First-principles data

NaCl-type ThN
functional: DFT (r2SCAN)
density of states within about 0.4 eV of the Fermi energy: 0.449 states/eV per atom

Bi2O2Se(101) surface (I4/mmm), 11.2 Å film
functional: DFT (r2SCAN)
electron affinity χ: 3.10 eV

intermetallic Mg2Sc(10-10) surface (P6_3/mmc), 11.1 Å film
functional: DFT (PBEsol)
electron work function: 3.57 eV

ordered Ga0.75Al0.25Sb(010) surface (Cm), 4.3 Å film
functional: DFT (PBEsol)
ionization potential (IP): 4.91 eV

GeSi2O6 (C2), point defect H_O (site 2 of 3), 4.17% H
functional: DFT-LDA
total spin moment ms of the cell: 1 μ_B
largest atomic spin magnetic moment: 0.206 μ_B

intermetallic AuCuAl4(110) surface (Cmme), 11.0 Å film
functional: DFT-LDA
remark: doubtful
DOS at EF: 0.296 states/eV per atom

indium aluminum gallium nitride In3Al2GaN6 (P31m)
functional: PET-OMat-S (machine-learned potential)
cell volume per atom: 13.5 Å³/atom

silver gallium oxide AgGaO2 (I-42d)
functional: DFT (PBEsol)
remark: doubtful
density of states within about 0.2 eV of the Fermi energy: 0.039 states/eV per atom

SiCO4(010) surface (Cc), 11.7 Å film
functional: PBE+D3
calculated bandgap energy: 3.01 eV

intermetallic LuLa, (11-20) surface slab, about 11 Å thick
functional: DFT-LDA
density of states within about 0.2 eV of the Fermi energy: 1.716 states/eV per atom

ordered PtGe0.5Si0.5(010) surface (Pmc2_1), 18.3 Å film
functional: DFT-LDA
electron work function: 4.92 eV

ordered AlAs0.5P0.5 (P3m1), neutral point defect Vac_Al (next to 1 As and 3 P), 32-atom cell
functional: DFT (PBE)
remark: doubtful: the moment doesn't fit the electron count, so bands are partly filled on this k-mesh
total spin moment ms of the cell: 1.417 μ_B
largest atomic spin magnetic moment: 0.141 μ_B

wurtzite CdTe (P63mc), (10-10) surface, 16.2 Å film
functional: DFT (r2SCAN)
surface energy: 0.24 J/m2

Bi2SeS2 (Pm)
functional: PBEsol+D3(BJ)
calculated lowest direct bandgap: 0.448 eV

yttrium aluminum indium nitride YAl2In2N5 (R3m)
functional: DFT-LDA
calculated max. energy gap near EF: 1.194 eV
calculated HOMO-LUMO gap: 1.194 eV

ordered InSe0.5S0.5 (P3m1), isolated sheet, 2 layers
functional: PBE+D3(BJ)
remark: doubtful
electron affinity χ: 4.52 eV

PdAu3 (I4/mmm), (100) surface, 4.1 Å film
functional: DFT (PBEsol)
electron work function: 5.51 eV

GeBi2Te4 (R-3m), isolated sheet, 2 layers
functional: rev-vdW-DF2
ionization potential (IP): 5.03 eV

Al3PAs2(100) surface (I-4m2), 7.9 Å film
functional: hybrid DFT (HSE06)
calculated lowest direct bandgap: 2.358 eV

ordered WS1.5Se0.5 (P2_1/m)
functional: HSEsol
calculated lowest direct bandgap: 1.908 eV

ordered In0.8Al0.2P(11-20) surface (R3m), 6.1 Å film
functional: DFT-LDA
calculated lowest direct bandgap: 0.695 eV
lab value: In0.8Al0.2P (P63mc): band gap 1.8 eV (nanostructure, 300 K, broad cathodoluminescence peak assigned to the shell)

ScInN2 (I41/amd)
functional: DFT (PBEsol)
calculated bandgap energy: 1.57 eV

lithium bismuth oxide LiBiO3 (R-3c), (11-20) surface, 8.2 Å film
functional: DFT (PBE)
surface energy: 1.00 J/m2

CdTiBrCl5, sheet
functional: HSE03
remark: doubtful: it includes the strain energy of another functional's geometry
mixing enthalpy ΔH_mix with respect to CdTiCl6 and CdTiBr6 in the same 2D structure: -0.766 meV atom⁻¹